Calculated properties

PBE run on alpha-PbO, 2D sheet, 1 layer finished: electron affinity = 2.0 eV
rev-vdW-DF2 run on BN (P-6m2), 2D sheet, 3 layers finished: electron affinity = 1.6 eV [experiment: BN (cubic, F-43m): electron affinity = -0.3 eV]
PBEsol run on BiSbSeTe2, 2D sheet finished: electron affinity = 4.5 eV
MS2 run on WS2 (P63/mmc), 2D sheet, 3 layers finished: electron affinity = 4.0 eV [experiment: WS2 (R3m): electron affinity = 3.62 eV (film, 1 layer, inverse photoemission with UPS)]
vdW-DF-cx run on H2CrO2 (Cmc21), 2D sheet, 2 layers (remark: not the ground state) finished: electron affinity = 2.1 eV
r2SCAN+D3(BJ)-ATM run on CdTeMoO6 (P-421m), 2D sheet, 1 layer finished: electron affinity = 4.7 eV
HSE06 run on (11-20)-oriented ZnMg2O3 surface (P-3m1), 4.5 Å film finished: electron affinity = 3.2 eV
r2SCAN+D3(BJ) run on PAsO4 (Pnma), 2D sheet, 1 layer finished: electron affinity = 4.2 eV
PBEsol run on (11-20)-oriented AlBN2 surface (P3m1), 8.6 Å film finished: electron affinity = 2.5 eV
revPBE run on (11-20)-oriented CuPt-ordered In2PAs surface (R3m), 6.3 Å film finished: electron affinity = 4.4 eV
PBEsol run on Ge2SSe (Pmc21), 2D sheet, 4 layers (remark: doubtful) finished: electron affinity = 4.0 eV
HSE06@PBE run on (100)-oriented BaHCl surface (P4/nmm), 10.9 Å film finished: electron affinity = 0.9 eV
PBEsol+D3(BJ) run on stishovite (SiO2) (P42/mnm), (100) surface, 8.4 Å film finished: electron affinity = 4.0 eV [experiment: SiO2 (amorphous): electron affinity = 0.9 eV (300 K, approximate)]
HSE06@PBE run on Te5Se (C2), (100) surface, 5.8 Å film finished: electron affinity = 5.3 eV
LDA run on FeS2, (001) surface slab, about 8 Å thick, with Te for the outermost S (remark: doubtful) finished: electron affinity = 4.5 eV
PBEsol run on (10-10)-oriented 2H-AlP surface, 13.4 Å film finished: electron affinity = 4.1 eV